Computed values

We ran r²SCAN on Lu₂UO₆ (Immm) and found that its r2SCAN coherence fraction κ_C/(κ_P + κ_C) at 300 K is 9 %, its r2SCAN Boltzmann-transport lattice thermal conductivity anisotropy (highest/lowest direction) at 300 K is 1.04, its lattice thermal conductivity along the least conductive direction at 300 K (BTE, r2SCAN) is 8.10 W/m-K, its mean relative phonon linewidth at 300 K (r2SCAN) is 3.1 %, its largest eigenvalue of κ_lat (r2SCAN, phonon BTE, T = 300 K) is 8.45 W/m-K and its thermal-conductivity-weighted median phonon mean free path at 300 K from r2SCAN BTE calculations is 23.9 nm.
We ran r²SCAN on Sc4OsCl4 (C2/c) and found that its r2SCAN coherence fraction κ_C/(κ_P + κ_C) at 300 K is 10 %, its r2SCAN Boltzmann-transport lattice thermal conductivity anisotropy (highest/lowest direction) at 300 K is 2.70, its lattice thermal conductivity along the least conductive direction at 300 K (BTE, r2SCAN) is 1.75 W/m-K, its mean relative phonon linewidth at 300 K (r2SCAN) is 1.9 %, its largest eigenvalue of κ_lat (r2SCAN, phonon BTE, T = 300 K) is 4.74 W/m-K and its thermal-conductivity-weighted median phonon mean free path at 300 K from r2SCAN BTE calculations is 23.8 nm.
When NaAg₃O₂ (Ibam) is calculated with r²SCAN, the r2SCAN coherence fraction κ_C/(κ_P + κ_C) at 300 K is 9 %, the r2SCAN Boltzmann-transport lattice thermal conductivity anisotropy (highest/lowest direction) at 300 K is 2.43, the lattice thermal conductivity along the least conductive direction at 300 K (BTE, r2SCAN) is 1.38 W/m-K, the mean relative phonon linewidth at 300 K (r2SCAN) is 2.7 %, the largest eigenvalue of κ_lat (r2SCAN, phonon BTE, T = 300 K) is 3.35 W/m-K and the thermal-conductivity-weighted median phonon mean free path at 300 K from r2SCAN BTE calculations is 7.4 nm.
We ran r²SCAN on RbScCl₂F₂ (P4/mmm) and found that its r2SCAN coherence fraction κ_C/(κ_P + κ_C) at 300 K is 9 %, its r2SCAN Boltzmann-transport lattice thermal conductivity anisotropy (highest/lowest direction) at 300 K is 2.37, its lattice thermal conductivity along the least conductive direction at 300 K (BTE, r2SCAN) is 1.42 W/m-K, its mean relative phonon linewidth at 300 K (r2SCAN) is 4.8 %, its largest eigenvalue of κ_lat (r2SCAN, phonon BTE, T = 300 K) is 3.37 W/m-K and its thermal-conductivity-weighted median phonon mean free path at 300 K from r2SCAN BTE calculations is 3.7 nm.
We ran r²SCAN on TlCuHfS3 (Cmcm) and found that its r2SCAN coherence fraction κ_C/(κ_P + κ_C) at 300 K is 12 %, its r2SCAN Boltzmann-transport lattice thermal conductivity anisotropy (highest/lowest direction) at 300 K is 5.25, its lattice thermal conductivity along the least conductive direction at 300 K (BTE, r2SCAN) is 0.43 W/m-K, its mean relative phonon linewidth at 300 K (r2SCAN) is 5.5 %, its largest eigenvalue of κ_lat (r2SCAN, phonon BTE, T = 300 K) is 2.28 W/m-K and its thermal-conductivity-weighted median phonon mean free path at 300 K from r2SCAN BTE calculations is 6.2 nm.
We ran r²SCAN on Cu₂HgO₄ (I4₁/a) and found that its r2SCAN coherence fraction κ_C/(κ_P + κ_C) at 300 K is 6 %, its r2SCAN Boltzmann-transport lattice thermal conductivity anisotropy (highest/lowest direction) at 300 K is 1.38, its lattice thermal conductivity along the least conductive direction at 300 K (BTE, r2SCAN) is 4.84 W/m-K, its mean relative phonon linewidth at 300 K (r2SCAN) is 1.8 %, its largest eigenvalue of κ_lat (r2SCAN, phonon BTE, T = 300 K) is 6.69 W/m-K and its thermal-conductivity-weighted median phonon mean free path at 300 K from r2SCAN BTE calculations is 42.8 nm.
When RbY₂CuS₄ (Cmcm) is calculated with r²SCAN, the r2SCAN coherence fraction κ_C/(κ_P + κ_C) at 300 K is 5 %, the r2SCAN Boltzmann-transport lattice thermal conductivity anisotropy (highest/lowest direction) at 300 K is 1.83, the lattice thermal conductivity along the least conductive direction at 300 K (BTE, r2SCAN) is 2.42 W/m-K, the mean relative phonon linewidth at 300 K (r2SCAN) is 1.9 %, the largest eigenvalue of κ_lat (r2SCAN, phonon BTE, T = 300 K) is 4.43 W/m-K and the thermal-conductivity-weighted median phonon mean free path at 300 K from r2SCAN BTE calculations is 38.1 nm.
When copper diphosphide (CuP₂) (P2₁/c) is calculated with Boltzmann equation in r2SCAN, the r2SCAN coherence fraction κ_C/(κ_P + κ_C) at 300 K is 6 %, the average κ_L at 300 K (BTE, r2SCAN) is 2.90 W/m-K, the r2SCAN Boltzmann-transport lattice thermal conductivity anisotropy (highest/lowest direction) at 300 K is 1.29, the lattice thermal conductivity along the least conductive direction at 300 K (BTE, r2SCAN) is 2.59 W/m-K and the mean relative phonon linewidth at 300 K (r2SCAN) is 3.2 %. Measurements on it find a thermal conductivity of 4.66 W/(m K) (single crystal, in the basal plane, 300 K, less the electrons' part, steady-state comparative method).